{"formula": "LaLuO₃", "sg": "P3m1, trigonal", "lab value": "LaLuO3 (perovskite, Pnma): optical gap 5.6 eV", "xc": "WC", "calculated bandgap energy [eV]": 4.11}
{"formula": "InN", "lab value": "InN (F-43m): highest zone-centre phonon 457 cm⁻¹ (film, Raman scattering)", "xc": "PET-OMat-S (machine-learned potential)", "remark": "without LO-TO splitting", "highest Γ-point phonon frequency [cm-1]": 536}
{"formula": "Y₂Re₄SnGeC₂", "sg": "Amm2, orthorhombic", "xc": "SCAN", "calculated bandgap energy [eV]": 0.00}
{"formula": "Ni₃Si", "sg": "Fm-3m, cubic", "xc": "PBEsol", "remark": "doubtful", "D(E) averaged from about 0.2 eV below to about 0.2 eV above EF [states/eV per atom]": 0.651}
{"formula": "ZrNbTi₂Si₄", "sg": "Pmm2, orthorhombic", "case": "5 GPa", "xc": "PBEsol", "distance from Nb to its farthest first-shell neighbor [Å]": 2.856, "volume strain εV [%]": -3.377}
{"formula": "Zr₂VIr₃Si₃", "sg": "Amm2, orthorhombic", "xc": "PET-OMat-S (machine-learned potential)", "bulk modulus K [GPa]": 198}
{"formula": "Mg₄CdZnAs₄", "sg": "Pm, monoclinic", "case": "(100) in-plane biaxial strain of -0.5%", "xc": "PBEsol", "remark": "doubtful: the k-points may have missed a band edge, or a crossing of bands", "electron band mass [m_e]": 0.06}
{"formula": "Ca₃Ga", "sg": "Fm-3m, cubic", "case": "6 GPa", "xc": "LDA", "calculated bandgap energy [eV]": 0.00}
{"formula": "CuGaPCl", "sg": "I2₁2₁2₁, orthorhombic", "case": "(001) in-plane biaxial strain of -1%", "xc": "PBE", "unit cell dimension a [Å]": 5.593, "b lattice parameter [Å]": 5.731, "cell length c [Å]": 10.79, "calculated density [g/cc]": 3.833, "mean nearest-neighbour distance [Å]": 2.318, "shortest P nearest-neighbour distance [Å]": 2.213}
{"formula": "spinel ZnCr₂O₄", "case": "(001) in-plane biaxial strain of -1.2%", "xc": "r2SCAN", "remark": "not the ground state", "total magnetic moment per atom [μB/atom]": 0.86}
{"formula": "TaSbO₅", "sg": "C2/m, monoclinic", "xc": "mBJ", "electron band mass [m_e]": 0.42}
{"formula": "ScInN₂", "sg": "C2/m, monoclinic", "xc": "PBE", "remark": "doubtful: it includes the strain energy of another functional's geometry", "formation energy from the elements [eV per atom]": -0.73}
{"formula": "Ge₃SnTi₂O₉", "sg": "P4/mmm, tetragonal", "xc": "LAK", "electron band mass [m_e]": 0.32}
{"formula": "TiHf₂O₆", "sg": "C222, orthorhombic", "case": "shear strain of +3.6% between the [100] and [010] directions", "xc": "r2SCAN", "strain energy per atom [meV per atom]": 1.567, "τ_shear [GPa]": 0.612}
{"formula": "MnFe₂Si", "sg": "R-3m, rhombohedral", "case": "(11-20) in-plane biaxial strain of -3%", "lab value": "unstrained MnFe2Si (L2_1, Fm-3m): saturation moment per atom 0.583 μB", "xc": "PBE", "remark": "doubtful", "total magnetic moment per atom [μB/atom]": 0.00}
{"formula": "SnGe₃", "sg": "P-4m2, tetragonal", "xc": "SevenNet-l3i5 (machine-learned potential)", "formation energy from the elements [eV per atom]": 0.01}
{"formula": "calcite-type GaBO3", "sg": "R-3c", "lab value": "volume 8.53 Å³/atom (100 K, diffraction)", "xc": "CHGNet 0.3.0 (machine-learned potential)", "average volume per atom [Å^3/atom]": 8.9}
{"formula": "Ag3VF8", "sg": "Cmcm", "xc": "PBE+U", "unit cell dimension a [Å]": 7.091, "b lattice parameter [Å]": 14.93, "cell length c [Å]": 7.244}
{"formula": "SiO2", "sg": "I4/mmm", "lab value": "SiO2 (low quartz (α), P3121): formation enthalpy -910.7 kJ/mol, or -3.1463 eV/atom (298 K)", "xc": "SevenNet-l3i5 (machine-learned potential)", "formation energy from the elements [eV per atom]": -2.79}
{"formula": "Ge₅SiP₆", "case": "isolated sheet, both in-plane lattice constants changed by +2.4%", "xc": "PET-OMAD-S (machine-learned potential)", "strain energy per atom [meV per atom]": 10.06, "average in-plane stress (tensile positive) [N/m]": 2.050}
{"formula": "Cs2S3", "sg": "Cmc21", "xc": "r2SCAN", "distance from S to its farthest first-shell neighbor [Å]": 2.081}
{"formula": "LaBiAl₂O₆", "sg": "R3, rhombohedral", "xc": "LDA", "formation energy from the elements [eV per atom]": -2.97}
{"formula": "ZrO₂", "sg": "P4₂/nmc, tetragonal", "lab value": "band gap 5.8 eV (tetragonal)", "xc": "WC", "calculated bandgap energy [eV]": 4.00}
{"formula": "RuRhNi", "sg": "P3m1, trigonal", "xc": "PET-OMat-S (machine-learned potential)", "lowest optical-branch frequency at the BZ center (negative for an imaginary mode) [cm-1]": 113.8}